Formula & Space group & System & Functional & Calculated energy gap [eV] & expt. \\
\hline
Ca$_5$B$_3$O$_9$F & Cm & [100]–[010] shear strain: +4.5% & r²SCAN & 4.88 & - \\
C6H14N4O4S2 & P-1 & at 1 GPa & HSE06+D3 & 3.61 & - \\
CaAgBi & P6$_3$mc & 2 GPa & r²SCANh & 0.43 & - \\
ordered RhPdSb$_{0.5}$As$_{0.5}$ & P4mm & - & BLYP & 0.00 & - \\
normal spinel magnesium aluminium oxide & - & under biaxial strain of -1% in the (110) plane & HSE & 7.28 & - \\
TaCo4Au & F-43m & no spin & HSE & 0.00 & - \\
Zr4GaPbC2 & P-6m2 & - & SG4 & 0.00 & - \\
Bi6S4Se2Te3 & Cm & - & revM11 & 4.89 & - \\
K$_2$N$_2$Cl & C2/m & - & SCAN & 0.00 & - \\
trilithium tantalate & I-43m & - & HSE & 6.08 & Li3TaO4 (alloy, Fm-3m): band gap 4.65 eV \\
TiAs$_2$O$_6$F$_2$ & P-3m1 & - & HSE06+D3 & 4.28 & - \\
LaY$_2$O$_4$I & P4/mmm & using the LaBi$_2$O$_4$I cell parameters & GW (G0W0 from r²SCAN) & 3.45 & - \\